MgCoGe (P4/nmm): calculated and measured properties

Lattice constant c
- calculated, r2SCAN: 6.119 Å
- calculated, PBEsol: 6.114 Å
- experiment: 6.193 Å (X-ray diffraction)

Lattice constant a
- calculated, PBEsol: 3.842 Å
- calculated, r2SCAN: 3.855 Å
- experiment: 3.896 Å (X-ray diffraction)